Calculated properties

Task: estimate the HISS+SOC result for the (010) surface of AgCdAlTe3 (Cm) (6.6 Å film).
Answer: calculated band gap 1.98 eV

Q: What does HSE06 give for the (010) Cd<sub>3</sub>Hg<sub>2</sub>STe<sub>4</sub> surface (#1) (6.7-Å-thick slab)?
A: The calculated band gap is 1.94 eV.

Q: What does HSE06 give for ordered Hg<sub>0.5</sub>Zn<sub>0.5</sub>Te (#31)?
A: The calculated band gap is 0.86 eV.

Task: estimate the mBEEF result for ScZrTiNbC<sub>4</sub> (#74).
Answer: calculated band gap 0.00 eV

Task: estimate the HSE06 result for Na6CdGe2 (C2/m).
Answer: calculated band gap 0.00 eV

Q: What does HSE06 give for the (11-20) surface of Mg2Pb3S4Se (R-3m) (6.0 Å film)?
A: The calculated band gap is 0.78 eV.

Task: estimate the PBEsol result for CoNi3Cu3 (R3m).
Answer: calculated band gap 0.00 eV

Task: estimate the HSE06 result for the barium cobalt nitride Ba<sub>2</sub>CoN<sub>2</sub> (#12).
Answer: calculated band gap 0.00 eV

Task: estimate the HSE12s result for the (10-10) surface plane of CoPt<sub>2</sub>Ni<sub>3</sub> intermetallic (#164) (9.1-Å-thick slab).
Answer: calculated band gap 0.00 eV

Task: estimate the HSE06 result for In<sub>3</sub>AlP<sub>3</sub>As (#38).
Answer: calculated band gap 1.46 eV

Task: estimate the HSE06 result for IrNiCu<sub>4</sub> intermetallic (#123).
Answer: calculated band gap 0.00 eV

Task: estimate the r2SCAN result for Ba<sub>2</sub>SrFe<sub>2</sub>SnO<sub>9</sub> (#164).
Answer: calculated band gap 0.00 eV

Task: estimate the HSE06 result for the magnesium mercury zinc telluride Mg<sub>2</sub>HgZnTe<sub>4</sub> (#156).
Answer: calculated band gap 1.35 eV

Q: What does HSE06 give for Fe<sub>2</sub>Pt<sub>6</sub>Ni intermetallic (#69)?
A: The calculated band gap is 0.00 eV.

Q: What does HSE06+D3 give for ordered InSe<sub>0.875</sub>S<sub>0.125</sub> (#160)?
A: The calculated band gap is 1.24 eV.

Task: estimate the PBEsol result for a (101) thin film of BaMgAu intermetallic (thickness: approx. 12 Å, indexing: ordered cell, substitution: Cu for outermost Au).
Answer: calculated band gap 0.00 eV

Task: estimate the HISS result for the (100) surface of Hg3Zn2Te5 (C2) (15.0 Å film).
Answer: calculated band gap 1.88 eV

Q: What does MGGAC give for the (11-20) surface plane of hafnium titanium vanadium nitride HfTiV<sub>2</sub>N<sub>4</sub> (#160) (6.0-Å-thick slab)?
A: The calculated band gap is 0.00 eV.

When bulk PbS0.5Se0.5 (alloy, Fm-3m) is measured, the band gap is 0.33 eV (300 K).
Q: What does HSE06 give for the (110) ordered PbS<sub>0.5</sub>Se<sub>0.5</sub> surface (#141) (8.5-Å-thick slab)?
A: The calculated band gap is 1.85 eV.

Q: What does HSE06 give for WSiO<sub>4</sub> (#109)?
A: The calculated band gap is 1.82 eV.

Q: What does HSE06 give for the (11-20) KPtO<sub>6</sub>I surface (#149) (7.8-Å-thick slab)?
A: The calculated band gap is 2.13 eV.

Q: What does HSE06 give for the (110) surface plane of Sc<sub>5</sub>PtNi<sub>4</sub> intermetallic (#123) (8.9-Å-thick slab)?
A: The calculated band gap is 0.00 eV.

Q: What does HSE06 give for the (010) In<sub>3</sub>Al<sub>2</sub>As<sub>4</sub>Sb surface (#44) (8.5-Å-thick slab)?
A: The calculated band gap is 1.27 eV.

Q: What does LDA give for a sheet of Hf2TaTe6 (C2/m) (2 layers)?
A: The calculated band gap is 0.00 eV.

Task: estimate the HISS result for Hf2Zn3 (Cmcm).
Answer: calculated band gap 0.00 eV

Q: What does HSEsol give for Sr3ZnTa2O9 (P-3m1)?
A: The calculated band gap is 4.87 eV.

Task: estimate the HSE06 result for Hf2SiGe (P4/mmm).
Answer: calculated band gap 0.00 eV

Q: What does HSE06 give for the (11-20) surface plane of MgYAu<sub>2</sub>Zn<sub>2</sub> intermetallic (#164) (8.9-Å-thick slab)?
A: The calculated band gap is 0.00 eV.

Task: estimate the HSE12 result for the (010) surface plane of magnesium tin zinc oxide MgSnZn<sub>2</sub>O<sub>4</sub> (#8) (8.4-Å-thick slab) (remark: doubtful: the cells may differ in a second way, such as a distortion that only some of them made, so their differences needn't come from the stated change).
Answer: calculated band gap 2.17 eV

Task: estimate the AM05 result for Al<sub>2</sub>GaB<sub>3</sub>N<sub>6</sub> (#157).
Answer: calculated band gap 3.87 eV

Q: What does HSE06 give for the (10-10) surface of Mg2IrAl3 (P63/mmc) (4.5 Å film)?
A: The calculated band gap is 0.00 eV.

Q: What does HSE06 give for a (110) thin film of Ba<sub>3</sub>Ag<sub>5</sub> intermetallic (approximately 9 Å thick)?
A: The calculated band gap is 0.00 eV.